Compound  Symmetry  Case  Theory  Remark  Result  measured
LaCo2SiGe  I4mm, no. 107  -  HSE  -  N(E) within ~0.2 eV of EF 0.265 states/eV per atom  -
MnFe2Pt  I4/mmm  -  PBEsol+SOC  not the ground state  calculated E_gap 0.0 eV  -
Rb2GaH5  I4mm, no. 107  on the lattice of Rb2AuH5  r²SCAN  without LO-TO splitting  highest optical phonon frequency at Γ 1693 cm⁻¹  -
Cs2TeO4  I4/mmm  -  GGA-PBEsol  doubtful: it relaxed to a cell whose proportions differ from the given one's by over 8%  CBM effective mass 0.72 m_e  -
Sn2Pb3S2Te3  Cm, no. 8  -  r²SCAN  -  formation energy per atom -0.5 eV/atom  -
alpha-germanium(II) telluride  -  -1.6% biaxial strain in the (10-10) plane  r2SCAN0  -  calculated E_gap 1.2 eV  unstrained GeTe (distorted rock salt, R3m): band gap = 0.6 eV
BaMn2SbAs  I4mm  -  LDA  not the ground state  magnetic moment 0.7 μB per atom  -
InGa3NP2As  Pmm2, no. 25  -3% biaxial strain in the (001) plane  HSE  -  calculated E_gap 0.5 eV  -
germanium carbide  R-3m, no. 166  -0.5% biaxial strain in the (0001) plane  HSE  -  calculated minimum vertical band gap 2.819 eV  -
ScInGaN3  P3m1, no. 156  -  TM  -  calculated E_gap 1.7 eV  -
NbAgGa2  P4/mmm  -  r²SCAN  -  room-temperature resistivity 10 μΩ cm  -
In2AlNAs2  I-4m2, no. 119  -0.5% biaxial strain in the (001) plane  r²SCAN  without LO-TO splitting  highest optical phonon frequency at Γ 436 cm⁻¹  -
alpha-silver gallate  -  -  PET-OMAD-S+D3(BJ) (machine-learned potential)  without LO-TO splitting  highest optical phonon frequency at Γ 659 cm⁻¹  highest zone-centre phonon = 674 cm⁻¹ (3-layer polytype, powder, Raman)
Si  Ia-3  -  LDA  without LO-TO splitting  highest optical phonon frequency at Γ 461 cm⁻¹  Si (Fd-3m): highest zone-centre phonon = 520 cm⁻¹ (Raman scattering)
barium bromide iodide  Pnma, no. 62  -  AM05  -  calculated minimum vertical band gap 3.466 eV  band gap = 5.58 eV (measured exciton peak)
Pb2CdSnTe4  R-3m, no. 166  -  B3LYP  -  calculated minimum vertical band gap 1.426 eV  -
BaCu2P2  P4/nmm, no. 129  -  AM05  -  cell volume per atom 17 A^3/atom  -
Hf2N2AtBr  C2/c, no. 15  -  PET-MAD-S 1.6+D3(BJ) (machine-learned potential)  -  Voigt–Reuss–Hill shear modulus 20.34 GPa; E_VRH 51.27 GPa; highest phonon frequency at q = 0 for the cell used in the calculation 765.0 cm⁻¹; formation energy referenced to the Pmmn phases of HfNAt and HfNBr 0.618 meV per atom; Hill-averaged Poisson ratio 0.260  -
TiCrRu5Ir  Amm2, no. 38  at 8 GPa  GGA-PBEsol  -  N(E) within ~0.2 eV of EF 0.995 states/eV per atom  -
Sr2CaPbTe4  P2/m  -  MACE-MPA-0 (machine-learned potential)  -  lowest q = 0 optical phonon frequency ν_opt (minus sign if imaginary) 42.61 cm⁻¹  -
Mg4SSeTe2  R3m, no. 160  -  MACE-MPA-0 (machine-learned potential)  without LO-TO splitting  highest optical phonon frequency at Γ 342 cm⁻¹  -
HfPd  Pmma, no. 51  -  r²SCAN  -  unit-cell edge length c 5.027 Å; mass per unit volume 13.01 g cm⁻³; average nearest-neighbor distance 2.805 Å  -
SnSeS4  P2/m  -  r2SCAN+rVV10+SOC  -  formation energy per atom -0.2 eV/atom  -
HfSTe  P-6m2  -  rVV10  -  N(E) within ~0.2 eV of EF 0.463 states/eV per atom  -
Zn2GeSiAs4  I-4, no. 82  -  GGA-PBEsol  doubtful  static k value 16  -
LaPt4Zn  P-6m2, no. 187  -  r2SCAN+SOC  -  calculated E_gap 0.0 eV  -
Ag2ZrCl6  R-3, no. 148  -1% biaxial strain in the (0001) plane  rVV10  -  lowest q = 0 optical phonon frequency ν_opt (minus sign if imaginary) 29.83 cm⁻¹  -
Zr3PdCu2Al3  P-62m, no. 189  -  LDA  -  N(E) within ~0.2 eV of EF 0.487 states/eV per atom  -
LiLa2CuO2S2  P-4m2, no. 115  +0.8% biaxial strain in the (100) plane  GGA-PBEsol  without LO-TO splitting  highest optical phonon frequency at Γ 479 cm⁻¹  -
LaHfC  Pmmn, no. 59  -  PET-OMat-S (machine-learned potential)  -  incompressibility 46 GPa  -
FrAu2CuS2  C2/m, no. 12  -  r²SCAN  -  formation energy per atom -0.6 eV/atom  -
Hg2Sn2BiAs3  C2, no. 5  -  HSE  doubtful: it includes the strain energy of another functional's geometry  formation energy per atom 0.0 eV/atom  -